Simulation summary

According to AM05, otavite (cadmium(II) carbonate) (R-3c) has a calculated energy band gap of 2.8 eV.
According to B3LYP, β-lithium metagallate (r2SCAN-optimized structure) has a calculated energy band gap of 5.4 eV. In the lab, it shows a band gap of 5.6 eV (powder, optical band gap).
At the HSE06 with spin-orbit coupling level, alpha-divanadium pentoxide (r2SCAN+rVV10 optimized structure) shows a calculated energy band gap of 3.3 eV. Experimentally, it has a band gap of 2.1 eV.
At the PBE0 level, beta-MgMoO4 (C2/m) shows a calculated energy band gap of 6.2 eV. Experiment gives MgMoO4 (C2/m) a band gap of 4.97 eV (single crystal, optical absorption edge).
At the HSE06 hybrid DFT level, InF3 (indium trifluoride) (R-3c) (r2SCAN-optimized structure) shows a calculated energy band gap of 6.4 eV. When it is measured, the band gap is 8.2 eV.
At the DD-r2SCANH with spin-orbit coupling level, chalcopyrite silver aluminum ditelluride (r2SCAN+rVV10 optimized structure) shows a calculated energy band gap of 2.2 eV. In experiments on AgAlTe2 (I-42d), the band gap is 2.2 eV (chalcopyrite).
According to HSEsol, ferroelectric sodium nitrite has a calculated energy band gap of 4.5 eV. In experiments on it, the optical gap is 3.14 eV (single crystal, 298 K, approximate, optical absorption edge).
At the MS2 level, epsilon-iron monosilicide (P2_13) shows a calculated energy band gap of 0.7 eV. Measurements on it find a band gap of 0.06 eV (B20 cubic chiral, single crystal, electrical resistivity).
According to optB88-vdW, PbVO3Cl (Pnma) has a calculated energy band gap of 2.1 eV. When it is measured, the band gap is 2.25 eV (powder, diffuse reflectance).
At the HSE06, corrected for spin-orbit coupling level, RhSb3 (Im-3) shows a calculated energy band gap of 0.2 eV.
At the HISS level, zircon-type lutetium vanadate (I4_1/amd) (r2SCAN-optimized structure) shows a calculated energy band gap of 5.2 eV. When LuVO4 (I41/amd) is measured, the band gap is 3.8 eV (single crystal).
According to SCAN, Cs2Ag2TiS4 (P4_2/mcm) has a calculated energy band gap of 1.8 eV. In the lab, Cs2Ag2TiS4 (P42/mcm) shows a band gap of 2.44 eV (optical absorption).
According to HSEsol, Pb3(B3O7)(NO3) (Pnma) has a calculated energy band gap of 4.5 eV.
According to BLYP, Ca12Al14O33 (dodecacalcium hepta-aluminate) (I-4) has a calculated energy band gap of 2.0 eV. Experiment gives Ca12Al14O33 (I-43d) a band gap of 7.0 eV (stoichiometric insulating C12A7, approximate).
At the r2SCAN meta-GGA level, germanium-I shows a calculated energy band gap of 0.3 eV.
According to PBE0, LiV3O8 (lithium trivanadate) (P2_1/m) has a calculated energy band gap of 3.8 eV.